Calculated properties

When rock-salt CdO is calculated with PBE, the volume per atom is 13.7 Å3/atom. When it is measured, the volume is 12.94 Å³/atom (diffraction).
When the MnBi(10-10) surface (space group P63/mmc, hexagonal) (11.0 Å film) is calculated with PBEsol, the total magnetic moment per atom is 1.73 μ_B/atom.
When In substituting for Cu in CuTi2S4 (space group I41/amd) (1 in 4) is calculated with PET-OMAD-S (machine-learned potential), the energy of substitution is 0.77 eV.
We ran PBEsol on the Hg2SeTe(11-20) surface (space group P3m1, trigonal) (8.9 Å film) and found that its theoretical band-gap energy is 0.76 eV.
When the (100) surface of Tl2ZnGeSe4 (space group I-42m) (11.9 Å film) is calculated with PET-OMAD-S (machine-learned potential), the surface energy is 0.18 J/m².
When a two-dimensional structure of BiSbSe3 (space group R3m, rhombohedral) (1 layer) is calculated with PBE+D3(BJ) (remark: doubtful), the electron affinity (EA) is 4.89 eV.
We ran r²SCAN on Nb replacing Sc (Nb_Sc) in ScTa2V (space group Pmm2, orthorhombic) (1 in 8) (remark: doubtful: it includes the strain energy of another functional's geometry) and found that its energy of substitution is -2.86 eV.
When HfTi3O8 (space group Pm, monoclinic) is calculated with PBE, the theoretical band-gap energy is 2.82 eV.
When PdNiGeSi (space group Pm, monoclinic) is calculated with RPBE, the D(E) averaged from about 0.4 eV below to about 0.4 eV above EF is 0.290 states/eV per atom.
We ran LDA on a neutral Mg vacancy (4-fold site) in Mg2Sn3O8 (space group P63mc) (26-atom cell, from the pure elements) (remark: doubtful: it includes the strain energy of another functional's geometry) and found that its formation energy is 9.22 eV.
We ran WC on MgCuAg (space group Imma, orthorhombic) and found that its formation energy from the elements is -0.10 eV per atom.
When the (11-20) surface of AuAg3 (space group R-3m) (4.3 Å film) is calculated with PBEsol, the surface energy is 1.22 J/m².
We ran MACE-MPA-0 (machine-learned potential) on the Cu2O(111) surface (space group Pn-3m, cubic) (9.9 Å film) and found that its surface energy is 0.78 J/m².
We ran MACE-MPA-0 (machine-learned potential) on ScInN2 (space group C2/m, monoclinic) and found that its lowest optical phonon frequency at Γ (imaginary shown as negative) is 108.9 1/cm.
We ran PBEsol on a neutral Zn vacancy in ZnGePAs (space group R3m) (28-atom cell, from the pure elements) and found that its formation energy is 2.46 eV.
We ran PET-MAD-S 1.6 (machine-learned potential) on the ZrTiN2(11-20) surface (space group P-6m2, hexagonal) (6.1 Å film) and found that its surface energy is 2.55 J/m².